Computed values

Q: What does r²SCAN give for the (100) face of SrSnS2 [P21/m, monoclinic] (4.2 Å slab)?
A: The VBM depth below vacuum is 4.57 eV.

Task: estimate the vdW-DF3-opt2 result for BaCaGa2Si2 [P63/mmc, hexagonal].
Answer: DOS within ~0.4 eV of E_F 0.396 states/eV per atom

Q: What does TM give for a neutral vanadium antisite on the tungsten site (site 2 of 2) in W2V2S7Se [P3m1, trigonal] (relative to the pure elements, supercell of 36 atoms) (remark: doubtful: it includes the strain energy of another functional's geometry)?
A: The formation energy E_f is -0.15 eV.

Task: estimate the GGA-PBEsol result for CaV2O6 [C2/m, monoclinic].
Answer: cell parameter a 10.63 Å, b-axis length 3.614 Å and c-axis lattice parameter 7.162 Å
In experiments on it, a = 10.063, b = 3.674, c = 7.04 Å (powder, synchrotron X-ray diffraction, on the paper's own axes).

Task: estimate the HSE result for MgCd3Te4 [I-42m, tetragonal].
Answer: computed maximum gap around the Fermi energy 1.941 eV and computed HOMO-LUMO gap 1.941 eV

Q: What does LDA give for the (0001) face of MgNi3 [P63/mmc, hexagonal] (8.2 Å slab)?
A: The net magnetic moment μ is 0.31 μB per atom.

Task: estimate the rVV10 result for a chlorine-for-selenium substitution (next to 1 Mo and 2 V) in MoVSe4 [Pmma, orthorhombic] (Cl doping level: 6.25%) (remark: doubtful).
Answer: total magnetization of the cell 0.799 μ_B

Task: estimate the r²SCAN result for a neutral selenium vacancy (site 4 of 4) in NbWS2Se2 [P3m1, trigonal] (calculated in a cell of 48 atoms).
Answer: DOS within ~0.4 eV of E_F 0.289 states/eV per atom

Q: What does r²SCAN give for PoO2 [Fm-3m, cubic]?
A: The cell parameter a is 5.453 Å, the ρ_calc is 9.873 g/cc, the avg. NN distance r_NN is 2.361 Å and the average nearest-neighbor distance around O (CN = 4) is 2.361 Å.
As measured, it has a = 5.637 Å (fluorite type) and a density of 8.96 g/cm³.

Q: What does r²SCAN give for a neutral Na-on-Ca antisite in NaCaClBr2 [Cmcm] (30-atom cell)?
A: The mean outward relaxation of the nearest neighbours around the defect is 0.093 Å and the displacement d_max of the most displaced host atom is 0.130 Å.

Q: What does SevenNet-l3i5 (machine-learned potential) give for HgP2 [Pna21, orthorhombic]?
A: The softest optical mode frequency at q = 0 (negative if unstable) is 31.02 cm-1.

Q: What does r2SCAN+rVV10 give for a sheet of AlOCl [Pca21] (1 layer) (remark: doubtful)?
A: The hole conductivity effective mass (directional harmonic mean) is 1.460 m₀.